Simulation summary

[DFT (PBEsol)] rhombohedral ordered MgZr0.5Ti0.5O3 in R3, +3% biaxial strain in the (11-20) plane: volume = 11.2 Å³ per atom
[PET-MAD-S 1.6 (machine-learned potential)] orthorhombic Pt10InPb in Pmmm: volume = 16.3 Å³ per atom
[DFT (PBEsol)] wurtzite cadmium(II) oxide, -1% uniaxial strain along [11-20]: volume = 16.2 Å³ per atom [experiment: unstrained CdO (Fm-3m): volume = 12.95 Å³/atom (diffraction)]
[DFT (PBEsol)] tetragonal NpCuAsO in P4/nmm: volume = 14.9 Å³ per atom
[DFT (PBEsol)] tetragonal HfPtMn in I4mm: volume = 16.2 Å³ per atom
[DFT (r2SCAN)] orthorhombic NiAl2Cu3 in Pmmm: volume = 12.0 Å³ per atom
[MACE-MPA-0+D3(BJ) (machine-learned potential)] tetragonal MgCu2F12 in P-4m2 (remark: doubtful: it relaxed to a cell whose proportions differ from the given one's by over 8%): volume = 14.6 Å³ per atom
[DFT (PBEsol)] monoclinic Ir5Pt3Ni2 in Cm, Cm order with 55% unlike pairs: volume = 13.7 Å³ per atom
[r2SCAN+rVV10] CdSn2ZnO4 in Imm2: volume = 16.4 Å³ per atom
[DFT (PBEsol)] monoclinic Ni3Pd3InSn in Pm, +2% biaxial strain in the (010) plane: volume = 14.5 Å³ per atom
[DFT (PBEsol)] rhombohedral ordered In0.2Al0.8P0.2Sb0.8 in R3m: volume = 28.4 Å³ per atom
[DFT (PBEsol)] CsTl2NbTe4 in I-42m: volume = 37.6 Å³ per atom
[PET-OMat-S (machine-learned potential)] Mg2Fe3Ge in R-3m: volume = 14.5 Å³ per atom
[DFT (r2SCAN)] cubic TlVN2 in Fd-3m: volume = 17.4 Å³ per atom
[DFT (r2SCAN)] trigonal CaMgCo2Si2 in P-3m1: volume = 16.1 Å³ per atom
[MACE-MPA-0 (machine-learned potential)] ZrAu4 in I4/m, +1% biaxial strain in the (001) plane: volume = 18.5 Å³ per atom